r²SCAN gives the silver oxide Ag4O3 (#141) a volume of 16.1 Å³/atom. HSE06 gives the thallium cadmium zinc fluoride Tl2CdZnF6 (#123) (under 8 GPa pressure) a theoretical band gap of 5.04 eV. LDA gives Ga2In2Se3Te (#8) (+1% isotropic strain within the (100) plane) (remark: doubtful: the gap is so narrow that the bands may be crossed or inverted) a theoretical band gap of 0.14 eV. HSE06 predicts that the strontium iridium copper carbide Sr2IrCuC (#123) (remark: doubtful: it includes the strain energy of another functional's geometry) has an energy of formation of -0.13 eV/atom. PBEsol gives the lanthanum sulfide La2S3 (#70) a static permittivity of 15.7. In experiments on La2S3 (γ, Th3P4-defect structure, I-43d), the static permittivity is 17.2. PBEsol predicts that HgNa2SiS2Se2 (#42) has a volume of 25.9 Å³/atom. GAM gives Ga3AlAs3Sb (R3m) a shear modulus (Hill average) of 35.08 GPa, a Young's modulus (Hill average) of 85.19 GPa, an elastic constant C11 of 99.92 GPa, an elastic constant C12 of 27.65 GPa, an elastic constant C13 of 20.51 GPa and an elastic constant C33 of 110.2 GPa. vdW-DF-C09 gives intermetallic CaAuZn2Sn (#107) (remark: doubtful: it relaxed to a cell whose proportions differ from the given one's by over 8%) a density of states within about 0.2 eV of the Fermi level of 0.428 states/eV per atom. r²SCAN predicts that intermetallic V3Mo5 (#123) (under 8 GPa pressure) (remark: without LO-TO splitting) has a top optical phonon of 324 cm-1. r²SCAN-L predicts that intermetallic TiAgCu4 (#216) has a volume of 13.4 Å³/atom. r²SCAN gives the barium sodium copper oxide Ba4NaCuO6 (#12) a volume of 17.7 Å³/atom. PBEsol gives the cadmium mercury manganese oxide CdHg2Mn2O5 (#160) an energy of formation of -0.82 eV/atom. Stillinger-Weber (force field) gives Zn2Cd3Se4Te (#8) a lowest optical phonon at the zone centre (negative if imaginary) of 58.22 cm⁻¹. SevenNet-0 (machine-learned potential) gives the yttrium gallium nitride Y4GaN5 (#71) a shear modulus (Hill average) of 67.77 GPa, a Young's modulus (Hill average) of 177.4 GPa, a Poisson's ratio (Hill average) of 0.309, a longitudinal speed of sound in a polycrystal of 6.434 km/s, a transverse speed of sound in a polycrystal of 3.385 km/s and an elastic Debye temperature of 468.6 K. r²SCAN gives InGa5P5Sb (P3m1) a lowest optical phonon at the zone centre (negative if imaginary) of 36.72 cm⁻¹. MACE-MPA-0 (machine-learned potential) predicts that the lanthanum yttrium oxide LaYO2 (#166) has a bulk modulus of 102 GPa. PBEsol gives the potassium lead iridium hydride KPbIrH6 (#156) a mean electron mass of 0.69 m_e. PET-OMat-S (machine-learned potential) gives BaMgN4 (C2) a volume of 15.8 Å³/atom. HSE06 predicts that the indium silicide InSi5 (#123) (in the InAl5 lattice) has a theoretical band gap of 0.00 eV. PET-OMAD-S (machine-learned potential) predicts that the hafnium zirconium boride HfZrB4 (#191) has a lowest optical phonon at the zone centre (negative if imaginary) of 175.8 cm⁻¹. PBEsol gives intermetallic Zr8AgAuIn2 (#12) (+3% isotropic strain within the (001) plane) a density of states within about 0.4 eV of the Fermi level of 0.981 states/eV per atom and a mean in-plane stress, positive in tension of 2.570 GPa. PBEsol predicts that Ni3InN (Pm-3m) (remark: without LO-TO splitting) has a top optical phonon of 533 cm-1. rev-vdW-DF2 gives intermetallic VW (#221) (SL with (m, n) = (1, 1)) a density of states within about 0.4 eV of the Fermi level of 0.889 states/eV per atom, a Drude plasma energy (mean over directions) of 7.787 eV and a resistivity times mean free path, ρλ (mean over directions) of 6.058 10⁻¹⁶ Ω m². HSE06 gives the scandium aluminum nitride Sc3Al2N5 (#166) (+3% (0001) biaxial strain, out-of-plane dimension fixed) a theoretical band gap of 1.59 eV. r²SCAN+D3(BJ) gives CO2 (#167) (under 2 GPa pressure) (remark: without LO-TO splitting) a top optical phonon of 2421 cm-1. Measurements on CO2 (alpha-CO2 (cubic), Pa-3) find a highest zone-centre phonon of 2344 cm⁻¹ (film, 65 K, infrared transmission spectroscopy). RPA@r²SCAN predicts that the sodium lanthanum hafnium oxide NaLaHf2O6 (#146) (remark: doubtful: it includes the strain energy of another functional's geometry) has an energy of formation of -3.49 eV/atom. SG4 gives Y4ZrNbZn6 (C2/m) a density of states within about 0.4 eV of the Fermi level of 0.852 states/eV per atom. TM predicts that intermetallic Sr2Ir (#225) (remark: doubtful: the average over energy may be far from the value at the Fermi level itself, and can even change the other way) has a density of states within about 0.2 eV of the Fermi level of 0.912 states/eV per atom. PBEsol predicts that intermetallic WNi2 (#71) has a lowest optical phonon at the zone centre (negative if imaginary) of 143.9 cm⁻¹. HSE06 predicts that CdSiO3 (#148) has a theoretical smallest direct gap of 4.260 eV. When CdSiO3 (P21/c) is measured, the band gap is 5.1 eV (powder, 10 K, synchrotron UV-VUV luminescence excitation edge). PET-OMat-S (machine-learned potential) predicts that BeCN2 (#119) (ε_[001] = +1%, uniaxial) (remark: without LO-TO splitting) has a top optical phonon of 2126 cm-1. HSE06 predicts that Na4H2O2BrCl (#6) (remark: without LO-TO splitting) has a top optical phonon of 3827 cm-1.